tetragonal BaAgSF [P4/nmm, no. 129] was studied in hybrid DFT (HSE06), where its calculated energy gap equals 2.59 eV.
K4HfTiO6 [Cm] was studied in r2SCANh, where its calculated energy gap equals 5.17 eV.
defect chalcopyrite cadmium gallium sulfide [I-4, no. 82] was studied in r2SCAN+rVV10, where its calculated energy gap equals 2.76 eV. In the lab, it shows a band gap of 3.4 eV (indirect, optical absorption).
Within hybrid DFT (HSE06), orthorhombic CsHfF5 [Pnma, no. 62] is found to have a calculated energy gap of 9.25 eV.
Within hybrid DFT (HSE06), Rb2SrBeI6 [C2/c] is found to have a calculated energy gap of 4.80 eV.
α-cesium orthomolybdate [Pnma, no. 62] was studied in hybrid DFT (HSE06), where its calculated energy gap equals 6.19 eV.
La(HF2)3 [Pm-3] was studied in hybrid DFT (HSE06), where its calculated energy gap equals 9.43 eV.
Within hybrid DFT (HSE06), monoclinic Na2PbMgO4 [P2/m, no. 10] is found to have a calculated energy gap of 2.73 eV.
Within hybrid DFT (HSE06), kesterite copper zinc silicon selenide is found to have a calculated energy gap of 1.97 eV. When Cu2ZnSiSe4 (orthorhombic, wurtzite-derived, Pmn21) is measured, the band gap is 2.2 eV.
Within hybrid DFT (HSE06), rock-salt GeSe [Fm-3m] is found to have a calculated energy gap of 0.10 eV. Experiment gives GeSe (Pnma) a band gap of 1.0 eV (single crystal, optical absorption).
Within hybrid DFT (HSE06), triclinic CaI3(SCN) [P-1, no. 2] is found to have a calculated energy gap of 2.10 eV.
Cd3Te3O8Cl2 [P21212] was studied in hybrid DFT (HSE06), where its calculated energy gap equals 3.53 eV.
Within hybrid DFT (HSE06), monoclinic GaAlSnO5 [C2/m, no. 12] is found to have a calculated energy gap of 4.59 eV.
KInO2 [R-3m] was studied in G0W0 with spin-orbit coupling, where its calculated energy gap equals 4.32 eV.
Within hybrid DFT (HSE06), tetragonal CuBe2InTe4 [I-4, no. 82] is found to have a calculated energy gap of 1.67 eV.
trigonal KAg3S2 [P-3m1, no. 164] was studied in hybrid DFT (HSE06), where its calculated energy gap equals 2.59 eV.